Calculated properties

Crystal & Space group & System & Theory & Remark & Average volume per atom [A^3/atom] & experiment \\
\hline
Al4PAs3 & Pmm2 & -1.6% biaxial strain in the (001) plane & r2SCAN & - & 22 & - \\
tetragonal TiSrO$_3$ & No. 140 & - & PET-OMAD-S (machine-learned potential) & - & 12 & volume 11.84 Å³/atom (diffraction) \\
In$_7$GaN$_8$ & No. 25 & - & TPSS & - & 15 & - \\
CuLiO & No. 139 & - & PBEsol & - & 11 & volume 11.50 Å³/atom (diffraction) \\
Ga$_4$Se$_3$Te$_3$ & No. 8 & - & LDA & - & 24 & - \\
MnNi & No. 187 & - & SevenNet-0 (machine-learned potential) & not the ground state & 11 & MnNi (P4/mmm): volume 11.89 Å³/atom (diffraction) \\
InSbTe3 & Immm & at 6 GPa & PBE & - & 29 & - \\
TaBiBa$_2$O$_6$ & No. 123 & pressure: 16 GPa & PBE & - & 15 & - \\
AlInN$_2$ & No. 156 & - & MACE-MPA-0 (machine-learned potential) & - & 13 & - \\
AgPd6AuSn4 & P-3m1 & - & PET-MAD-S 1.6 (machine-learned potential) & - & 17 & - \\
CoCdO$_2$ & No. 115 & +0.5% [110] uniaxial strain & PBEsol & - & 13 & - \\
SnSiO$_4$ & No. 3 & - & PBE & - & 16 & - \\
AuAsO2 & R-3m & - & PBEsol & - & 14 & - \\
epsilon-InSe & - & ε$_{biax}$ = +2% in the (0001) plane & PET-OMAD-S+D3(BJ) (machine-learned potential) & - & 28 & - \\
WSSe & No. 187 & ordering with P$\bar{6}$m2 symmetry, 35% of pairs unlike & MACE-MPA-0+D3(BJ) (machine-learned potential) & - & 19 & - \\
Cu2NBr & C2 & - & PBE & - & 17 & - \\
m-HfO$_2$ & - & - & PET-OMat-S+D3(BJ) (machine-learned potential) & - & 11 & volume 11.53 Å³/atom (diffraction) \\
α-SnS & Pnma & +1.5% biaxial strain in the (100) plane & rev-vdW-DF2 & - & 25 & unstrained SnS (Pnma): volume 24.31 Å³/atom (diffraction) \\
In6P4AsSb & Cm & - & PBE & - & 29 & - \\
Li2TiWO6 & R3 & at 3 GPa & PET-OMat-S (machine-learned potential) & - & 11 & - \\
Al$_2$Ga$_3$InP$_6$ & No. 6 & - & GFN1-xTB (tight binding) & - & 23 & - \\
TaNbO5 & P2/m & - & PET-OMAD-S+D3(BJ) (machine-learned potential) & - & 12 & - \\
Li$_2$SiO$_3$ & No. 36 & ε$_{biax}$ = -1.2% in the (001) plane & PBEsol & - & 10 & unstrained Li2SiO3 (Cmc21): volume 9.83 Å³/atom (298 K, diffraction) \\
Nb & Im-3m & - & MACE-MPA-0 (machine-learned potential) & - & 18 & volume 17.98 Å³/atom (diffraction) \\
GeSi$_3$O$_8$ & No. 150 & - & r2SCAN & - & 16 & - \\
MoSTe & No. 164 & ε$_{biax}$ = -1.5% in the (0001) plane & PBE+D3(BJ) & - & 20 & - \\
PdTe$_2$ & No. 164 & - & PBE & - & 26 & volume 23.90 Å³/atom (113 K, diffraction) \\
MoSSe & P-3m1 & +4.5% uniaxial strain along [0001] & GFN1-xTB (tight binding) & doubtful: it relaxed to a cell whose proportions differ from the given one's by over 8% & 20 & - \\
beta-Nb$_3$Br$_8$ & - & - & PBE+D3(BJ) & - & 25 & volume 25.64 Å³/atom (diffraction) \\
CoPt2Ni3Si6 & P4mm & -1% biaxial strain in the (001) plane & PBEsol & - & 12 & - \\
Cd$_5$Mg$_3$O$_8$ & No. 6 & - & PBE & - & 15 & - \\
Ti$_3$SrBa$_2$O$_9$ & No. 123 & - & r2SCAN & - & 13 & - \\